{"formula": "rhombohedral Ca2Rh3Mg", "sg": "R-3m, #166", "xc": "BEEF-vdW", "V/N [Å3/atom]": 19}
{"formula": "orthorhombic Zr2AuGa", "sg": "Pmmm, #47", "xc": "OFR2", "V/N [Å3/atom]": 19}
{"formula": "tetragonal BaO2", "sg": "I4/mmm, #139", "xc": "HSE", "V/N [Å3/atom]": 17, "lab value": "volume = 16.33 Å³/atom (diffraction)"}
{"formula": "orthorhombic TiVWCo", "sg": "Imm2, #44", "xc": "GGA-PBEsol", "V/N [Å3/atom]": 13}
{"formula": "LiNbO2", "sg": "P63/mmc", "case": "+0.8% biaxial strain in the (11-20) plane", "xc": "r²SCAN", "V/N [Å3/atom]": 10, "lab value": "unstrained LiNbO2 (P63/mmc): volume = 9.66 Å³/atom (diffraction)"}
{"formula": "cubic K2SnNbO6", "sg": "Fm-3m, #225", "xc": "MS0", "V/N [Å3/atom]": 13}
{"formula": "orthorhombic Sn3HgS4", "sg": "Cmmm, #65", "xc": "HSE", "V/N [Å3/atom]": 24}
{"formula": "TiMn2Ga", "sg": "Fm-3m", "xc": "GGA-PBEsol", "remark": "doubtful", "V/N [Å3/atom]": 13}
{"formula": "orthorhombic NiAu2Zn", "sg": "Pmmm, #47", "xc": "GGA-PBEsol", "V/N [Å3/atom]": 14}
{"formula": "Sr2MgAu", "sg": "R3m", "xc": "PET-OMat-S (machine-learned potential)", "V/N [Å3/atom]": 38}
{"formula": "rhombohedral AgNO3", "sg": "R-3c, #167", "xc": "MACE-MPA-0 (machine-learned potential)", "V/N [Å3/atom]": 14, "lab value": "AgNO3 (Pbca): volume = 12.97 Å³/atom (diffraction)"}
{"formula": "orthorhombic HfIn3", "sg": "Fmmm, #69", "xc": "r²SCAN", "V/N [Å3/atom]": 22}